Computed values

formula & space group & system & expt. & method & result \\
\hline
Ta3SbO10 & Pmm2 & +2.4% uniaxial strain along [001], other dimensions held & - & GGA-PBEsol & hole mass (harmonic mean over directions) 2.201 m_e; energy relative to the unstrained cell 8.672 meV/atom; uniaxial stress, positive in tension 8.545 GPa \\
Sn$_{3}$S$_{5}$Se & P3m1, No. 156 & - & - & PET-OMAD-S+D3(BJ) (machine-learned potential) & elastic constant C44 16.12 GPa; Poisson's ratio (Hill average) 0.260 \\
Ge$_{5}$Si$_{9}$ & C2, No. 5 & +1.6% (001) biaxial strain, out-of-plane dimension fixed & - & GGA-PBE & mean distance to the nearest neighbour 2.419 Å; shortest distance from Si to its first shell of neighbours 2.393 Å; longest distance from Si to its first shell of neighbours 2.466 Å \\
ReZrS$_{2}$Te$_{2}$ & P$\bar{6}$m2, No. 187 & at a pressure of 0.5 GPa & - & r²SCAN+D3(BJ) & density of states within about 0.2 eV of the Fermi level 0.909 states/eV per atom \\
Mg$_{4}$Se$_{3}$S & Pm$\bar{3}$m, No. 221 & applied [001]–[110] shear of +2.4% & - & SevenNet-l3i5+D3(BJ) (machine-learned potential) & energy relative to the unstrained cell 1.423 meV/atom; shear stress 0.985 GPa \\
ferroelectric orthorhombic hafnium dioxide & - & ε$_{biax}$ = +1% in the (001) plane & - & DFT-LDA & hole mass (harmonic mean over directions) 1.820 m_e \\
Sc2GaAlS6 & R3 & -1% uniaxial strain along [0001] & - & GGA-PBEsol & mean transverse strain 0.274 % \\
TiZrBa$_{2}$O$_{6}$ & P4/mmm, No. 123 & uniaxial strain ε = +1.5% along [110] & - & PBE0 & calculated smallest direct gap 4.100 eV \\
hexagonal YH3O3 & P63/m & - & volume 8.59 Å³/atom (diffraction) & MACE-MPA-0 (machine-learned potential) & volume 8.8 Å³/atom \\
Zn$_{2}$SSe & P3m1, No. 156 & ε$_{biax}$ = +2% in the (0001) plane & - & GGA-PBEsol & mean electron mass 0.13 m_e \\
VPtGeSi & Pm, No. 6 & ε$_{biax}$ = -3% in the (001) plane & - & GGA-PBEsol & longest distance from Pt to its first shell of neighbours 3.163 Å; strain normal to the (001) plane 3.146 % \\
CuAl$_{2}$ & P$\bar{3}$m1, No. 164 & - & CuAl2 (I4/mcm): volume 14.96 Å³/atom (diffraction) & PET-OMat-S (machine-learned potential) & volume 14.7 Å³/atom \\